MoTl$_2$O$_2$S$_2$ (No. 15) was studied in r2SCAN, where its volume equals 24.2 Å³ per atom. B2 RuAl (Pm-3m) (-1.5% biaxial strain in the (110) plane) was studied in PBEsol, where its volume equals 12.9 Å³ per atom. Measurements on unstrained RuAl (Pm-3m) find a volume of 13.39 Å³/atom (diffraction). Within HSE06, K3Nb2BiO9 (P-3m1) is found to have a volume of 13.1 Å³ per atom. B20 CoSi (No. 198) (uniaxial [111] strain of +1.5%) was studied in vdW-DF2, where its volume equals 11.6 Å³ per atom. Li2LaLuTe4 (P2/m) was studied in PET-MAD-S 1.6 (machine-learned potential), where its volume equals 29.4 Å³ per atom. In$_2$ScYN$_4$ (No. 99) (+2% equibiaxial strain in (001)) was studied in HSE06, where its volume equals 13.1 Å³ per atom. Within r2SCAN, GaCdCuTe$_3$ (No. 8) is found to have a volume of 29.8 Å³ per atom. Ca3Ga3Si2TaO14 (P321) was studied in SevenNet-0 (machine-learned potential), where its volume equals 12.8 Å³ per atom. When it is measured, the volume is 12.35 Å³/atom (diffraction). Sn$_2$Cu$_2$Sr (No. 12) (uniaxial [001] strain of +1%) was studied in PBEsol, where its volume equals 21.8 Å³ per atom. Within LDA, GeSi$_3$ (No. 51) (uniaxial [100] strain of +2%) is found to have a volume of 20.6 Å³ per atom. WMoSiGe3 (Cm) (-0.5% uniaxial strain along [100]) was studied in HSE06, where its volume equals 14.4 Å³ per atom. Within LDA, NaTaOCl4 (C2) (-0.8% biaxial strain in the (100) plane) is found to have a volume of 20.7 Å³ per atom. AgHI2 (I4/mcm) was studied in PBEsol, where its volume equals 24.4 Å³ per atom. Within rigid-ion Morse (force field), BaSr$_4$O$_5$ (No. 139) is found to have a volume of 17.8 Å³ per atom. CuRuZrSc (No. 99) was studied in r2SCAN+rVV10, where its volume equals 16.9 Å³ per atom. Within rev-vdW-DF2, Ir$_2$Zr$_2$Ca (No. 139) (+3% equibiaxial strain in (001)) is found to have a volume of 23.1 Å³ per atom. Within PBEsol, TaTiGe$_2$ (No. 47) is found to have a volume of 15.9 Å³ per atom. NO$_2$ (No. 204) was studied in PET-MAD-S 1.6+D3(BJ) (machine-learned potential), where its volume equals 12.8 Å³ per atom. In experiments on NO2 (Im-3), the volume is 12.94 Å³/atom (100 K, diffraction). InAlF$_4$ (No. 15) was studied in PBEsol, where its volume equals 13.5 Å³ per atom. ZnMgSb$_2$O$_7$ (No. 5) was studied in LDA, where its volume equals 13.4 Å³ per atom. Within vdW-DF3-opt2, BiScO$_4$ (No. 65) is found to have a volume of 13.1 Å³ per atom. MoZrN$_2$ (No. 174) was studied in PBEsol, where its volume equals 11.5 Å³ per atom. PbCsO$_6$I (No. 149) (under 10 GPa) was studied in PBEsol, where its volume equals 16.1 Å³ per atom. Ta2Nb3TiC6 (P3m1) was studied in MACE-MPA-0 (machine-learned potential), where its volume equals 11.1 Å³ per atom. LaTiPt2Zn (I-4m2) (+2.25% biaxial strain in the (100) plane) was studied in PBEsol, where its volume equals 19.4 Å³ per atom. baddeleyite-type NbNO (+1% equibiaxial strain in (010)) was studied in HSE06, where its volume equals 10.7 Å³ per atom. Experiment gives unstrained NbNO (P21/c) a volume of 10.65 Å³/atom (diffraction). Cd$_4$SSe$_2$Te (No. 123) was studied in SevenNet-l3i5 (machine-learned potential), where its volume equals 24.4 Å³ per atom. Within BEEF-vdW, CsCl-type InRh (-1% equibiaxial strain in (001)) is found to have a volume of 17.3 Å³ per atom. Experiment gives unstrained InRh (Pm-3m) a volume of 16.32 Å³/atom (diffraction). Within PBEsol, Pd$_2$YLaO$_5$ (No. 6) is found to have a volume of 13.0 Å³ per atom. Within AM05, Mo$_2$TiCN$_2$ (No. 156) is found to have a volume of 9.9 Å³ per atom. Within SevenNet-l3i5 (machine-learned potential), MoW$_2$Ta$_2$ (No. 107) (uniaxial [100] strain of +3%) is found to have a volume of 16.9 Å³ per atom. IrFe$_5$ (No. 65) was studied in PBEsol, where its volume equals 11.8 Å³ per atom.